BaCaCo4O7 [Pna21]
functional: r2SCAN+U
calculated energy band gap: 1.17 eV

Ta₂VBi [No. 140]
functional: r2SCAN+rVV10
crystallographic density Dx: 13.91 g/cm³
decomposition energy (negative if stable): 287 meV/atom
cohesive energy (E_coh): 5.81 eV per atom
DOS(EF): 0.80 per eV per atom

MnP-type FeP
functional: DFT-r2SCAN
modulus of elasticity in shear: 146 GPa
Young's modulus (Y): 340 GPa

SrCu₂RhN₃ [No. 36]
functional: DFT-r2SCAN
volume per atom: 14.6 Å3/atom

BiVO₃ [No. 14]
functional: r2SCAN+U
total magnetic moment per atom: 0.00 μB/atom

Te2S5 [P2/c]
functional: r2SCAN+rVV10
crystallographic density Dx: 3.59 g/cm³
decomposition energy (negative if stable): 60 meV/atom
cohesive energy (E_coh): 2.85 eV per atom

Fe₂Ga₃Al₅ [No. 8]
functional: DFT-r2SCAN
largest local moment: 1.40 μB
ferromagnetic stabilization energy relative to the lowest competing magnetic order: -12 meV per magnetic atom

ZrSnS₃ [No. 62]
functional: an optimally tuned hybrid (PBE-based)
optimally tuned short-range exact-exchange fraction: 25.7 %
spread of the Wannier function used for tuning: 4.45 Å²

Zn₂BeO₃ [No. 9]
functional: DFT-r2SCAN
calculated smallest valence-to-conduction band separation at the same k-point: 2.43 eV

HfTiMn₃Al [No. 160], double counting: fixed, bands: pbesol, kelvin: 600
functional: PBEsol+DMFT at 600 K with a fixed double counting, paramagnetic
calculated paramagnetic-phase band gap from dynamical mean-field theory: 0.0 eV
DFT+DMFT mass enhancement factor: 2.30
γ per formula unit (DMFT): 38.8 mJ/(mol K²)
largest screened local moment along one axis from paramagnetic DMFT: 1.24 μB
largest equal-time local moment along one axis in DMFT: 2.44 μB

Ti₄RuGe [No. 156]
functional: DFT-r2SCAN
largest local moment: 1.02 μB
magnetization: 0.24 T
magnitude of the spin polarisation P at the Fermi energy: 76 %
ferromagnetic stabilization energy relative to the lowest competing magnetic order: 8 meV per magnetic atom

AgBi₃ [No. 156]
functional: r2SCAN+rVV10
E_f: 0.02 eV per atom

Mn2CoPd2 [I4/mmm]
functional: DFT-r2SCAN
modulus of elasticity in shear: 65 GPa
Young's modulus (Y): 170 GPa

NiIr [R-3m], (0001) surface
functional: DFT-r2SCAN
specific surface energy: 2.24 J m-2

zircon-type LuPO4 [I41/amd]
functional: DD-r2SCANH with spin-orbit coupling
calculated energy band gap: 9.86 eV
experimental value: optical gap = 8.6 eV (host exciton creation energy)

ThMn₄C₄(110) slab [No. 87]
functional: DFT-r2SCAN
electron work function: 3.44 eV

Mn2Fe2Ir2AlB2 [Cmmm]
functional: DFT-r2SCAN
remark: the magnetic order is undecided
largest local moment: 3.40 μB
magnetization: 1.30 T
magnitude of the spin polarisation P at the Fermi energy: 86 %
ferromagnetic stabilization energy relative to the lowest competing magnetic order: 0.0 meV per magnetic atom

ZrI₂Br [No. 12]
functional: DFT-HSE06
calculated energy band gap: 1.05 eV

VPdGe [No. 62]
functional: DFT-r2SCAN
total magnetic moment per atom: 0.00 μB/atom

MnRuO₃(SO₄) [No. 2]
functional: r2SCAN+U+rVV10
remark: the magnetic order is undecided
total magnetic moment per atom: 0.33 μB/atom

Y2Rh3Pt3B4 [P6/mmm]
functional: DFT-r2SCAN
E_f: -0.72 eV per atom

ThTi₆N₂ [No. 18]
functional: DFT-r2SCAN
volume per atom: 15.6 Å3/atom

AlPO₄ [No. 141]
functional: DD-r2SCANH
lowest direct band-to-band transition energy minus band gap in DD-r2SCANH: 0.00 eV

HfMnAs(210) slab [No. 62]
functional: DFT-r2SCAN
specific surface energy: 1.38 J m-2

CoO₂ [No. 122]
functional: r2SCAN+U
modulus of elasticity in shear: 10 GPa
Young's modulus (Y): 21 GPa

BaZn₄ [No. 139]
functional: the learned potential PET-MAD, at its own relaxed structure and not DFT's
mean atomic volume of the MLFF-optimized structure: 21.68 Å3/atom
formation energy from a machine learning potential at its own optimized geometries: -0.224 eV per atom
MLIP energy above competing phases (MLIP-relaxed structures): 42 meV/atom

ThFe₂SnC [No. 63], double counting: fixed, bands: r2scan, kelvin: 600
functional: r2SCAN+DMFT at 600 K with a fixed double counting, paramagnetic
calculated paramagnetic-phase band gap from dynamical mean-field theory: 0.0 eV
largest screened local moment along one axis from paramagnetic DMFT: 0.74 μB
largest equal-time local moment along one axis in DMFT: 1.92 μB

AgScS₂ [No. 156]
functional: DFT-r2SCAN
crystallographic density Dx: 4.31 g/cm³
decomposition energy (negative if stable): -4 meV/atom
cohesive energy (E_coh): 4.63 eV per atom

CaCoN [P42/mmc], (104) surface
functional: DFT-PBEsol
specific surface energy: 1.53 J m-2

CoFeF₅ [No. 2]
functional: r2SCAN+U
bulk modulus K: 66 GPa

Cu2ScGaS4 [I-4]
functional: the RPA on formation and cohesion (on r2SCAN's orbitals)
compound formation energy from RPA total energies: -1.02 eV per atom
RPA cohesive energy: 4.03 eV per atom

SrCaFe₂As₃P [No. 6]
functional: DFT-PBEsol
E_f: -0.75 eV per atom